According to DFT-PBEsol, rhombohedral KLiNb2Se6 in R3, #146 (remark: doubtful) has an average electronic part of the relative permittivity of 11.70 and a n_∞ (orientational average) of 3.420.
According to DFT-PBEsol, trigonal BeCd5S2Te4 in P3m1, #156 has an elastic stiffness coefficient c33 of 92.34 GPa, an elastic stiffness coefficient c44 of 11.64 GPa, a Poisson's ratio (Voigt–Reuss–Hill average) of 0.360, a longitudinal sound velocity v_l (polycrystalline) of 3.505 km/s, a transverse sound velocity v_t of the polycrystalline aggregate of 1.637 km/s and a Debye temperature from elastic constants of 178.8 K.
According to AM05, La2OsFeSi4 in Amm2 (remark: doubtful: it includes the strain energy of another functional's geometry) has an E_f of -0.70 eV/atom.
At the DFT-r2SCAN level, trigonal SrY2S3 in P-3m1, #164 (P-3m1 ordering, 17% unlike pairs) shows an E_f of -2.32 eV/atom.
At the DFT-r2SCAN level, kesterite Cu2ZnSnSe4 shows an average volume per atom of 23.1 Å3/atom. In experiments on Cu2ZnSnSe4 (I-42m), the volume is 22.93 Å³/atom (diffraction).
According to DFT-r2SCAN, rhombohedral Pb2Hg2S3Te in R3m, #160 has an average volume per atom of 32.5 Å3/atom.
According to r2SCAN+D3(BJ), orthorhombic B4NP2As in Pmm2, #25 has a unit-cell parameter a of 3.089 Å, a b-axis lattice constant of 7.120 Å, a unit-cell edge length c of 5.377 Å, a volumetric mass density of 2.725 g/cc, a mean nearest-neighbor separation of 1.713 Å and a shortest P–neighbor distance in the first coordination shell of 1.740 Å.
According to r2SCAN+rVV10, triclinic C12H11Cl3CoN6 in P-1, #2 has a magnetic moment per atom of 0.09 μB per atom.